DFT-HSE06 gives Al2SeO6 (space group P4_2/mnm) a formation energy of -1.95 eV per atom. DFT-r2SCAN predicts that Cu2GeSe3 (space group Cc) has a B0 of 68 GPa. DFT-r2SCAN gives Cr4SnSe8 (space group F-43m) (remark: the magnetic order is undecided) a maximum on-site magnetic moment of 2.92 μB, a magnetisation μ0M of 0.46 T, an absolute value of the spin polarization at EF of 81 % and an energy of the lowest non-ferromagnetic order relative to the ferromagnetic state of 3 meV per magnetic atom. DFT-r2SCAN predicts that LaMnPN (space group P4/nmm) has a density of 6.62 g cm⁻³, an energy above the lowest-energy combination of other phases of 20 meV atom⁻¹, an E_coh per atom of 5.07 eV per atom and a total DOS at the Fermi energy of 0.12 per eV per atom. DFT-HSE06 gives MgGa2N2 (space group R-3m) a computed bandgap of 2.35 eV. r²SCAN+rVV10 predicts that Sr3InP3 (space group Pnma) has an aa component of the lattice thermal conductivity tensor at 300 K (BTE with r2SCAN force constants) of 1.41 W/m·K, a lattice thermal conductivity along the b axis at 300 K (BTE, r2SCAN) of 3.31 W/m·K, a c-axis lattice thermal conductivity at 300 K from the Boltzmann transport equation with r2SCAN of 1.69 W/m·K, a phonon mean free path at which the normalized cumulative κL reaches 0.5 (BTE with r2SCAN, T = 300 K) of 26.5 nm, a directionally averaged lattice thermal conductivity κl at 300 K for a monoisotopic composition (Peierls–Boltzmann equation, r2SCAN) of 2.14 W/m·K and a four-phonon scattering fraction for heat-carrying modes at 300 K from the Boltzmann transport equation with r2SCAN of 6.7 %. Boltzmann equation in r²SCAN predicts that yttrium heptatantalate (YTa7O19) (space group P-6c2) has a Wigner coherence term as a fraction of the total lattice thermal conductivity at 300 K (r2SCAN, Boltzmann transport) of 31.93 %, a mean relative spectral width of the phonon modes at 300 K from Boltzmann transport theory at the r²SCAN level of 4.81 % and an orientationally averaged κ_lat at 300 K from r2SCAN of 2.3 W/m·K. strained cells' stresses (r²SCAN+rVV10) gives Hg3BeTe4 (space group P-43m) a longitudinal elastic constant supplied to AMSET of 70 GPa. r²SCAN+rVV10 gives CaGa2I6 (space group R3) a density of 4.37 g cm⁻³, an energy above the lowest-energy combination of other phases of -17 meV atom⁻¹ and an E_coh per atom of 2.85 eV per atom. DFT-r2SCAN gives Ba5ScO6 (space group C2/m) a B0 of 84 GPa. DFT-r2SCAN predicts that the (110) surface of MgPd3Sn (space group Cmcm) has a surface energy γ of 1.20 J m-2. r²SCAN, from the optical spectrum predicts that Mg5FeRh6 (space group Immm) has a Drude plasma frequency of 4.61 eV. Experiment gives Sb2Te3 (R-3m) a volume of 31.97 Å³/atom (302 K, diffraction). r²SCAN+D4 predicts that rhombohedral antimony tritelluride (space group R-3m) (nonmagnetic calculation) has a volume per atom of 33.1 Å³ per atom. DFT-r2SCAN gives LaBN2 (space group P-1) a computed direct band gap of 2.65 eV. DFT-HSE06 predicts that potassium perbromate (KBrO4) (space group I4_1/a) has a computed direct band gap of 5.86 eV, a density of 2.96 g cm⁻³ and an energy above the lowest-energy combination of other phases of 319 meV atom⁻¹. DFT-r2SCAN gives Ti3VN4 (space group Pm-3m) a net spin moment of 0.00 μ_B/atom.